Simulation summary

compound	space group	system	measured	functional	remark	result
Si3C	R3m, rhombohedral	under 7.5 GPa pressure	-	vdW-DF2	-	cell volume per atom 14.8 Å^3/atom
cobalt metaphosphate (CoP2O6)	P-31m, trigonal	-	-	DFT-r2SCAN	not the ground state; doubtful	average electron effective mass 4.49 m₀
InGa3PSb3	P3m1	-	-	PET-OMAD-S (machine-learned potential)	without LO-TO splitting	highest Γ-point phonon frequency 304 1/cm
VW	Cmme, orthorhombic	-	-	PET-OMAD-S (machine-learned potential)	without LO-TO splitting	highest Γ-point phonon frequency 269 1/cm
Ba2CuO2Br	R-3m, rhombohedral	-	volume = 25.94 Å³/atom (diffraction)	DFT-PBEsol	-	cell volume per atom 25.3 Å^3/atom
ZrZnAg	P4/nmm, tetragonal	-	-	r2SCAN+SOC	-	cell volume per atom 18.1 Å^3/atom
AlSbSiS	P3m1	-	-	MACE-MPA-0+D3(BJ) (machine-learned potential)	-	minimum optical phonon frequency ω_min at the Γ point (imaginary modes negative) 63.03 1/cm
Li2Sn2Se3	C2/m	-	-	DFT-HSE06	-	cell volume per atom 24.9 Å^3/atom
BaLiCu2	R3m, rhombohedral	-	-	r2SCAN+D3(BJ)	-	electronic density of states near the Fermi level (within about 0.2 eV) 0.626 states/eV per atom; Fermi-surface average of v_F 3.453 10⁵ m/s
Be3ZnS3Te	R3m	-	-	DFT-HSE06	-	heat of formation -0.88 eV/atom
MnCo2Zn4	R-3m, rhombohedral	-	-	PBEsol+DMFT	-	computed band gap 0.00 eV
Ca2Zn2GeSn	P-6m2	-	-	DFT-r2SCAN	without LO-TO splitting	highest Γ-point phonon frequency 234 1/cm
Cd4Zn2SeS3Te2	C2, monoclinic	ε_biax = -3% in the (001) plane	-	MACE-MPA-0 (machine-learned potential)	-	minimum optical phonon frequency ω_min at the Γ point (imaginary modes negative) 29.77 1/cm
La4O	Pm-3m, cubic	ε_biax = -2.4% in the (110) plane	-	DFT-PBEsol	-	minimum optical phonon frequency ω_min at the Γ point (imaginary modes negative) 75.12 1/cm
Ba3Sc2Cu2O5S2	I4/mmm	-	-	DFT-HSE06	-	heat of formation -2.56 eV/atom
potassium hydrogen sulfide (KHS)	P21/m, monoclinic	-	-	DFT-HSE06	-	minimum optical phonon frequency ω_min at the Γ point (imaginary modes negative) 55.15 1/cm
AuZn2AlTe4	I-42m, tetragonal	constrained to the AgZn2AlTe4 lattice	-	HISS	-	computed band gap 2.00 eV
Sr4SnS5	I4/mmm	-	-	DFT-PBEsol	-	hole eff. mass (directional harmonic avg.) 0.142 m₀; G_Hill 32.53 GPa; polycrystalline Young's modulus (Hill) 81.43 GPa; elastic tensor component C11 98.51 GPa; elastic tensor component C12 47.56 GPa
LiAuH2	R-3m, rhombohedral	-	-	vdW-DF2	-	computed smallest valence-to-conduction band gap at the same k-point 1.460 eV
Mg2Cd3S3Te2	R3m, rhombohedral	+0.8% uniaxial strain parallel to [11-20]	-	DFT-HSE06	-	lattice parameter a 4.297 Å; c 52.87 Å; theoretical density 4.320 g/cm³; average nearest-neighbor distance ⟨d_NN⟩ 2.572 Å; shortest S nearest-neighbour distance 2.447 Å; longest S bond length in the first coordination shell 2.603 Å
Cu2GeS2Se	Imm2, orthorhombic	-	-	PET-MAD-S 1.6 (machine-learned potential)	-	minimum optical phonon frequency ω_min at the Γ point (imaginary modes negative) 66.10 1/cm; average κ_L at 300 K 3.982 W/(m·K); orientation-averaged phonon thermal conductivity at 300 K for isotopically pure material 4.009 W/(m·K)
YSc2Al3N6	P3m1, trigonal	-	-	revPBE0	-	computed band gap 1.79 eV
NaRhTe2	R-3m, rhombohedral	-	-	TM	-	computed smallest valence-to-conduction band gap at the same k-point 0.765 eV
Na2MgBrClI2	Immm, orthorhombic	-	-	DFT (LDA)	-	cell volume per atom 29.3 Å^3/atom